Q: What does HSE06@PBE give for ordered In₀.₅Ga₀.₅S₀.₅Se₀.₅ (Pmn2₁)?
A: The calculated band-gap energy is 2.18 eV.

Q: What does r2SCAN+D3(BJ) give for C10H6O6 (C2/c) (at 1 GPa)?
A: The softest optical mode frequency at q = 0 (negative if unstable) is 61.35 cm⁻¹.

Q: What does DFT (r2SCAN) give for CrFe₄Rh (F-43m) (+1.5% equibiaxial strain in (001)) (remark: doubtful)?
A: The orbital part of the moment on the most strongly magnetic element is -0.036 μ_B, the elastic strain energy is 5.387 meV/atom and the mean biaxial stress (tension positive) is 4.242 GPa.

Task: estimate the DFT (r2SCAN) result for Zr2AuGa3 (R-3m).
Answer: atomic volume 17.4 Å^3/atom

Q: What does rVV10 give for FeNb₂S₆ (Cm) (-0.8% [010] uniaxial strain)?
A: The calculated band-gap energy is 1.07 eV.

Q: What does DFT (PBEsol) give for Pd₃Co₂In₂ (C2/m) (-3% equibiaxial strain in (100))?
A: The total magnetic moment per atom is 0.43 Bohr magnetons per atom.

Q: What does HSE06+BSE give for Sc₆O₆SeS₂ (P-31m)?
A: The RI at 589 nm (incl. excitons) is 2.534.

Q: What does PET-OMAD-S (machine-learned potential) give for BaAl₄ (I4/mmm) (-1.5% equibiaxial strain in (001)) (remark: without LO-TO splitting)?
A: The highest phonon wavenumber at q = 0 (without LO–TO splitting) is 324 cm⁻¹.

Q: What does DFT (LDA) give for TiMo₄Al (C2/m) (-1.5% [001] uniaxial strain)?
A: The calculated band-gap energy is 0.00 eV.

Q: What does DFT (PBEsol) give for zircon-type lanthanum vanadate (-1% [100] uniaxial strain)?
A: The elastic strain energy is 0.898 meV/atom and the σ_uniaxial (tensile > 0) is -1.842 GPa.

Task: estimate the DFT (PBEsol) result for Pb3HgS2Se2 (R3m).
Answer: atomic volume 32.9 Å^3/atom

Task: estimate the hybrid DFT (HSE06) result for ordered Zn₀.₄Cd₀.₆Se₀.₁S₀.₁Te₀.₈ (P1) (-1% equibiaxial strain in (001)).
Answer: calculated band-gap energy 1.64 eV

Measurements on SiO2 (amorphous) find an electron mass of 0.5 m_e (film, tunnelling effective mass, thermally grown thin oxide, Fowler-Nordheim tunnelling).
Q: What does DFT (PBEsol) give for silica (P6₃22) (-0.8% [11-20] uniaxial strain)?
A: The effective mass of electrons is 0.56 m_e.

Q: What does PET-OMat-S (machine-learned potential) give for AuPbSb (F-43m) (remark: without LO-TO splitting)?
A: The highest phonon wavenumber at q = 0 (without LO–TO splitting) is 79 cm⁻¹.

Q: What does PET-OMat-S (machine-learned potential) give for ordered Mn₂CoSn₀.₅Si₀.₅ (P-4m2)?
A: The elastic tensor component C44 is 125.4 GPa, the VRH Poisson's ratio is 0.309, the longitudinal sound velocity v_l (polycrystalline) is 6.128 km/s, the polycrystalline transverse sound velocity is 3.224 km/s and the Debye characteristic temperature from elastic data is 465.2 K.

Q: What does PET-OMAD-S (machine-learned potential) give for Pb₃ZnSe₂Te₂ (Pmm2)?
A: The compression modulus is 34 GPa.

Q: What does EAM (force field) give for Fe3Pd2Ni (C2/m) (at 9 GPa)?
A: The atomic volume is 12.1 Å^3/atom.

Q: What does HSE06+D3(BJ) give for Sb2Ga2SSe5 (P-3m1) (+0.5% uniaxial strain along [11-20])?
A: The density of states within about 0.2 eV of the Fermi energy is 0.096 states/eV per atom.

Task: estimate the WC result for K₂Au (P6/mmm) (in the K₂Cu lattice).
Answer: density of states within about 0.2 eV of the Fermi energy 0.360 states/eV per atom and Fermi velocity averaged over the Fermi surface 6.696 10⁵ m/s

When Sn (Fd-3m) is measured, the volume is 34.19 Å³/atom (diffraction).
Task: estimate the DFT (r2SCAN) result for alpha-tin (Fd-3m).
Answer: atomic volume 35.4 Å^3/atom

Task: estimate the DFT (r2SCAN) result for Ba3FeSn2O9 (P-3m1) (at 10 GPa).
Answer: total magnetic moment per atom 0.27 Bohr magnetons per atom

Task: estimate the PET-MAD-S 1.6 (machine-learned potential) result for NbVO5 (P4/nmm).
Answer: atomic volume 13.5 Å^3/atom

Task: estimate the DFT (PBEsol) result for Fe₂Co₃Pt (P-3m1) (+1.2% [0001] uniaxial strain).
Answer: total magnetic moment per atom 1.76 Bohr magnetons per atom

Q: What does hybrid DFT (HSE06) give for GdNi4Ga2Al (R-3m)?
A: The calculated band-gap energy is 0.00 eV.